First-principles data

| compound | symmetry | system | theory | remark | result | measured |
|---|---|---|---|---|---|---|
| MnBi(10-10) | P6_3/mmc | 11.2-Å-thick slab | GGA-PBE | - | work function 4.28 eV | - |
| RhPtCu6 | P-6m2 | neutral platinum-on-copper antisite (Pt_Cu) (site 1 of 2), supercell size: 24 atoms | GGA-PBEsol | - | density of states within about 0.4 eV of the Fermi level 0.664 states/eV per atom | - |
| In4AlN2Sb3(11-20) | R3m | 4.1-Å-thick slab | GGA-PBEsol | - | ionization energy 4.98 eV | - |
| Y2ScAlN4 | R-3m | nitrogen-site carbon (C_N) (next to 3 Al and 3 Y), 1-in-16 replacement | r²SCAN | - | net spin moment of the cell 1 μB; largest spin moment on one atom 0.423 μB | - |
| LaYAl6(11-20) | P-6m2 | 12.9-Å-thick slab | GGA-PBEsol | - | density of states within about 0.2 eV of the Fermi level 0.483 states/eV per atom | - |
| tetragonal HfO2(100) | - | 5.3-Å-thick slab | rev-vdW-DF2 | - | ionization energy 4.86 eV | - |
| In2Ga2SSe3 | Cm | atomically thin sheet, number of layers: 1 | PBE+D3 | - | cleavage energy 0.30 J/m² | - |
| 3R-WS2 | - | atomically thin sheet, 2 layers thick | PBE+D3(BJ) | - | cleavage energy 0.58 J/m² | - |
| SnGe3 | P6_3mc | germanium-site phosphorus (P_Ge) (next to 3 Ge and 1 Sn), 1-in-24 replacement | GGA-PBEsol | doubtful | net spin moment of the cell 0.443 μB; largest spin moment on one atom 0.050 μB | - |
| VNbC2(11-20) | P-6m2 | 4.4-Å-thick slab | GGA-PBEsol | - | mean distance to the nearest neighbour 1.991 Å; distance between the film's outermost nuclei 2.873 Å; shortest distance between two atoms 1.918 Å | - |
| Sc4AlN5(100) | C2/m | 4.5-Å-thick slab | optB86b-vdW | - | work function 3.69 eV | - |
| α-quartz SiO2 | - | - | PW91 | - | calculated band gap 5.83 eV | band gap 9.0 eV (quartz, approximate) |
| GeSSe | P3m1 | atomically thin sheet, 3 layers thick | DFT-LDA | - | cleavage energy 0.20 J/m² | - |
| Ga6PAs5 | P3m1 | gallium-site indium (In_Ga) (site 1 of 6), 1-in-18 replacement | GGA-PBEsol | - | calculated widest gap near the Fermi level 0.555 eV; calculated gap between filled and empty levels 0.555 eV | - |
| anti-CdI2-type Ti2O(10-10) | - | 12.8-Å-thick slab | MACE-MPA-0 (machine-learned potential) | - | surface energy 2.07 J/m² | - |
| Al2Pd3 | I4/mmm | neutral palladium vacancy (V_Pd) (14-fold site), supercell of 25 atoms, under aluminum-rich conditions | GGA-PBEsol | doubtful: it includes the strain energy of another functional's geometry | formation energy 0.57 eV | - |
| rhombohedral MoSe2 | - | atomically thin sheet, 2 layers thick | HSE06@PBE | doubtful: the step to a band edge, which was taken from another method's bands, may not hold here | calculated band gap 1.67 eV | MoSe2 (3-layer polytype, R3m): optical gap 1.4 eV (nanostructure, 2 layers, 4 K, photoluminescence) |
| SnSSe | P3m1 | - | HSE | - | calculated widest gap near the Fermi level 1.115 eV; calculated gap between filled and empty levels 1.115 eV | SnSSe (alloy, P-3m1): band gap 1.59 eV (nanostructure, diffuse reflectance) |
| Cd3ZnS4 | P3m1 | sulfur-site phosphorus (P_S) (site 1 of 4), doped with 25% phosphorus, biaxially strained by -2.4% in the ordered crystal's own (0001) plane | LDA (VWN) | - | calculated gap between filled and empty levels 0.000 eV | - |
| CuSe | P4/nmm | sheet, 1 layer | PBE+D3(BJ) | - | formation energy 0.12 eV per atom | - |
| GaSbTe3 | R3m | atomically thin sheet, 3 layers thick | PBE+D3(BJ) | doubtful | density of states within about 0.2 eV of the Fermi level 0.328 states/eV per atom | - |
| ZrMoN2(11-20) | P-6m2 | 5.5-Å-thick slab | revPBE | doubtful: it includes the strain energy of another functional's geometry | surface energy 0.87 J/m² | - |
| beta-Sn3N4 | P63/m | neutral N vacancy (site 2 of 2), 28-atom cell, N-rich | LAK | doubtful: it includes the strain energy of another functional's geometry | formation energy 1.69 eV | - |
| SnSi5C6 | P3m1 | neutral silicon vacancy (V_Si) (site 5 of 5), 36-site supercell, all Δμ = 0 relative to the elemental phases | vdW-DF | doubtful: it includes the strain energy of another functional's geometry | formation energy 6.92 eV | - |
| InGaSe2 | P6_3mc | atomically thin sheet, 4 layers thick | HSE06@PBE | doubtful | electron affinity 4.81 eV | - |
| CsCl-type KCl(110) | - | 16.3-Å-thick slab | PBE+D4 | - | surface energy 0.27 J/m² | KCl (Fm-3m): surface energy 0.11 J/m² (298 K) |
| GeSi4C5 | Cm | - | r²SCAN+D3(BJ) | - | calculated widest gap near the Fermi level 1.781 eV; calculated gap between filled and empty levels 1.781 eV | - |
| cristobalite-type BPO4 | I-4 | - | r²SCAN | - | lattice constant a 4.354 Å; lattice constant c 6.661 Å | a = 4.341, c = 6.637 Å (tetragonal, ordered low-cristobalite superstructure, powder X-ray diffraction) |
| TiSi3C4 | P-43m | - | GGA-PBEsol | - | formation energy -0.12 eV per atom | - |
| Ni2Cu5(100) | C2/m | 8.2-Å-thick slab | GGA-PBEsol | - | work function 4.69 eV | - |
| Sn2SiGe3 | P3m1 | - | GGA-PBEsol | - | volume 26.1 Å³ per atom | - |
| FeCoNi | I4mm | (110) surface, 8.7 Å film | GGA-PBEsol | - | magnetic moment 1.68 μB per atom | - |